Simulation summary

| compound | space group | system | theory | V/N [Å³ per atom] | measured |
|---|---|---|---|---|---|
| PdCo2Pt5Ni2 | No. 10 | - | r2SCAN+rVV10 | 13 | - |
| C12H12CrO6 | R3 | at 1.5 GPa | r2SCAN+rVV10 | 9 | C12H12CrO6 (R3) at ambient pressure: volume = 10.30 Å³/atom (293 K, diffraction) |
| Mg2Sc2Co | I4/mmm | at 2 GPa | PET-OMat-S (machine-learned potential) | 19 | - |
| InNbF5 | No. 74 | - | PET-MAD-S 1.6 (machine-learned potential) | 18 | - |